{"formula": "N2WZr", "sg": "P-3m1", "xc": "PBE", "volumetric mass density [g cm⁻³]": 11.24, "mean distance to the closest neighbouring atom [Å]": 2.227, "lattice constant a [Å]": 2.952, "lattice constant c [Å]": 5.934, "W-site bond length averaged over the 6 nearest neighbours [Å]": 2.193}
{"formula": "FeNiPdPt", "sg": "Pmmm", "case": "+1.5% biaxial strain in the (010) plane", "xc": "LDA", "density of electronic states g(E) within roughly 0.2 eV on either side of the Fermi level [states/eV per atom]": 0.951, "⟨v_F⟩ [10⁵ m/s]": 3.062, "spin polarization near E_F [%]": -57.94, "largest local spin magnetic moment μ_spin [μ_B]": 3.114, "E(ε) − E(0) [meV/atom]": 4.701, "avg. in-plane stress (+ = tension) [GPa]": 3.989}
{"formula": "Li3Cd", "sg": "Fm-3m", "xc": "PET-MAD-S 1.6 (machine-learned potential)", "remark": "without LO-TO splitting", "top zone-centre optical mode [cm-1]": 348}
{"formula": "HfSi4Ta2Ti", "sg": "R3m", "xc": "r2SCAN", "cell volume per atom [A^3/atom]": 17.3}
{"formula": "MoSi2-type Al2Os", "case": "+0.8% biaxial strain in the (001) plane", "xc": "HSE06+D3(BJ)+SOC", "calculated E_g^dir [eV]": 1.888}
{"formula": "AlLiO2", "sg": "P3m1", "measured": "AlLiO2 (P41212): volume = 10.43 Å³/atom (345 K, diffraction)", "xc": "PBEsol", "cell volume per atom [A^3/atom]": 10.0}
{"formula": "ordered MoS0.5Se1.5", "case": "ultrathin sheet, -1.5% biaxial strain in its plane", "xc": "r2SCAN", "remark": "doubtful", "CBM depth below vacuum [eV]": 4.06}
{"formula": "MgRuP2", "sg": "R3m", "xc": "SevenNet-0 (machine-learned potential)", "remark": "doubtful: it relaxed to a cell whose proportions differ from the given one's by over 8%", "ΔH_f [eV/atom]": -0.33}